Q: What does MACE-MPA-0 (machine-learned potential) give for ScTaO$_4$ [C2/m, No. 12]?
A: The minimum optical phonon frequency ω$_{min}$ at the Γ point (imaginary modes negative) is 65.06 cm-1.

Task: estimate the DFT (PBEsol) result for ordered Ge$_{0.5}$Si$_{2.5}$N$_4$ [Pm, No. 6].
Answer: theoretical largest energy gap near the Fermi level 3.986 eV and theoretical occupied-unoccupied gap 3.986 eV

Q: What does revTPSS give for Al-site Cd (CdAl) (site 3 of 4) in W$_3$Al$_5$ [Pmmm, No. 47] (5% Cd substitution)?
A: The density of states N(E) averaged over approximately E$_F$ ± 0.4 eV is 0.552 states/eV per atom.

Q: What does DFT (PBEsol) give for the (111) surface of YSn3 [Pm-3m] (10.6 Å film) (remark: doubtful: it includes the strain energy of another functional's geometry)?
A: The surface energy is 0.44 J/m^2.

Task: estimate the PBEsol+D3(BJ) result for a two-dimensional crystal of Al$_3$Se$_2$S (remark: doubtful: it includes the strain energy of another functional's geometry).
Answer: enthalpy of formation -0.61 eV per atom

Q: What does optB88-vdW give for Te-site P (PTe) (site 2 of 3) in As$_2$Te$_3$ [C2/m, No. 12] (sublattice concentration 1/18) (remark: doubtful: the k-points may have missed a band edge, or a crossing of bands)?
A: The theoretical largest energy gap near the Fermi level is 0.291 eV and the theoretical occupied-unoccupied gap is 0.000 eV.
When undoped As2Te3 (monoclinic, C2/m) is measured, the band gap is 1.0 eV (0 K).

Task: estimate the LAK result for a sheet of Ge2SSe [P21/m] (2 layers).
Answer: E$_{vac}$ − E$_{VBM}$ 5.03 eV
In the lab, Ge2SSe (alloy, Pnma) shows an ionisation energy of 5.6 eV (XPS).

Q: What does DFT (PBE) give for Re$_3$MoO$_{12}$ [P4/mmm, No. 123]?
A: The density of states N(E) averaged over approximately E$_F$ ± 0.4 eV is 0.210 states/eV per atom.

Q: What does PBE+D4 give for InGa2Al3As2P4 [Cm]?
A: The direction-averaged hole mass m$_h$ (harmonic mean) is 0.274 m₀ and the excess enthalpy over a mechanical mixture of Cm InGa$_2$Al$_3$As$_6$ and Cm InGa$_2$Al$_3$P$_6$ is 3.960 meV per atom.

Q: What does DFT (PBE) give for a (0001)-cut slab of AlN (roughly 15 Å in thickness, outermost Al sites occupied by In)?
A: The theoretical lowest direct bandgap is 0.508 eV.

Q: What does EAM (force field) give for Fe$_2$CoPd [P4/mmm, No. 123]?
A: The elastic stiffness c44 is 98.48 GPa.

Q: What does DFT (PBEsol) give for the Co(001) surface [Fm-3m, No. 225] (3.5 Å thick)?
A: The density of states N(E) averaged over approximately E$_F$ ± 0.2 eV is 1.252 states/eV per atom, the near-E$_F$ spin polarization is -74.37 % and the largest on-site spin moment is 1.750 μB.